Computed values

formula  space group  case  functional  remark  result  observed
tetragonal Ag7Al intermetallic  #123  -  r2SCAN  -  net magnetic moment μ 0.00 μB/atom  -
orthorhombic zirconium cobalt germanide (ZrCoGe)  #62  -  r2SCAN  -  formation energy of the most stable exchange antisite pair 2.53 eV  -
orthorhombic scandium cobalt carbide (Sc3CoC4)  #71  (112) surface  r²SCAN+rVV10  -  specific surface energy 1.92 J/m²  -
tetragonal yttrium tin selenide (Y2SnSe)  #141  -  r2SCAN  -  shear modulus G 41 GPa; Young's modulus E 102 GPa  -
rhombohedral calcium zirconium oxide (CaZrO3)  #161  -  G0W0@r²SCAN (with r²SCAN's spin-orbit coupling added)  -  smallest direct bandgap in single-shot GW (G₀W₀) with spin–orbit effects 6.79 eV; theoretical difference between the direct and fundamental band gaps (G0W0+SOC) 0.10 eV  -
rhombohedral zinc aluminum oxide (ZnAl10O16)  #160  (11-20) surface  r²SCAN+rVV10  -  electron affinity (semilocal DFT) 2.05 eV; ionisation potential from a semi-local functional 7.38 eV  -
cubic Ni3ZnGa3 intermetallic  #230  -  r2SCAN  -  shear modulus G 76 GPa; Young's modulus E 195 GPa  -
BaAs2O6  C2/c  -  r²SCAN+rVV10  -  E_f -1.96 eV atom⁻¹  -
half-Heusler TiPtGe  -  -  r2SCAN  -  E_f -0.98 eV atom⁻¹  -
CeRu2OsB2  Cmmm  -  r2SCAN  -  shear modulus G 117 GPa; Young's modulus E 305 GPa  -
rhombohedral ZnGaPS  #160  -  HSE06  -  E_f -0.72 eV atom⁻¹  -
triclinic Ca12(SO)(O2)5F12  #1  -  HSE06  -  theoretical band gap E_g 4.81 eV  -
monoclinic lithium zinc gallium selenide (LiZnGaSe3)  #8  -  G0W0@r²SCAN (with r²SCAN's spin-orbit coupling added)  -  smallest direct bandgap in single-shot GW (G₀W₀) with spin–orbit effects 2.93 eV; theoretical difference between the direct and fundamental band gaps (G0W0+SOC) 0.00 eV  -
monoclinic sodium lithium aluminum fluoride (Na2LiAlF6)  #14  -  r²SCAN+rVV10  -  E_f -3.47 eV atom⁻¹  -
orthorhombic Cr3Au5 intermetallic  #65  (010) surface  r²SCAN+rVV10  -  specific surface energy 1.64 J/m²  -
tetragonal yttrium boride (YB4)  #127  -  r²SCAN+rVV10  -  shear modulus G 151 GPa; Young's modulus E 355 GPa  Young's modulus 350 GPa
monoclinic cadmium uranium oxide (Cd3UO6)  #14  (10-1) surface  r2SCAN  -  specific surface energy 0.93 J/m²  -
orthorhombic K4BaTa6Si4O26  #38  -  r2SCAN  -  shear modulus G 84 GPa; Young's modulus E 205 GPa  -
orthorhombic ZrGe2O6  #60  -  r2SCAN  -  net magnetic moment μ 0.00 μB/atom  -
MnCoAs  Pnma  -  r2SCAN  -  formation energy of the most stable exchange antisite pair 1.24 eV  -
Nb4Ni2C  Fd-3m  -  r2SCAN  -  shear modulus G 97 GPa; Young's modulus E 253 GPa  -
CaWO4  I41/a  -  r2SCAN  -  E_f -2.88 eV atom⁻¹  formation enthalpy -387 kcal/mol (298 K)
orthorhombic niobium beryllium boride (Nb3Be2B4)  #65  (111) surface  r2SCAN  -  E_vac − E_F 4.37 eV  -
ilmenite-type ZnMnO3  -  (0001) surface  r²SCAN+U  -  ionization potential 6.42 eV  -
orthorhombic YTl2 intermetallic  #65  (010) surface, sites: 1  RPA, on RPBE's structures  -  adsorption energy ΔE_ads of O at the random-phase approximation (RPA) level -2.60 eV  -
tetragonal Cu2BeSiTe4  #82  -  r2SCAN  -  volumetric mass density 5.59 g/cm^3; decomposition energy (negative if stable) 8 meV per atom; crystal binding energy relative to isolated atoms 3.37 eV atom⁻¹  -
ZrGa  Cmcm  -  r2SCAN  -  volume 19.2 Å³ per atom  ZrGa (I41/amd): volume 19.20 Å³/atom (diffraction)
Mg4CdSe5  I-4  -  r²SCAN+rVV10  -  theoretical smallest valence-to-conduction band separation at the same k-point 2.79 eV  -
Tl2SeO4  Pnma  -  r2SCAN  -  B_0 24 GPa  -
NdBiO2Cl2  P4/nmm  -  r²SCAN+rVV10  -  B_0 73 GPa  -
tetragonal erbium iron silicide (ErFe2Si2)  #139  -  r2SCAN  4f levels left out  theoretical band gap E_g 0.00 eV  -
monoclinic FeSn23Ge8Te32  #8  -  r²SCAN+rVV10  -  maximum local magnetic moment 3.41 μB; magnetization 0.00 T; magnetic energy difference ΔE = E_other − E_FM (lowest-energy other order) -10 meV per magnetic atom  -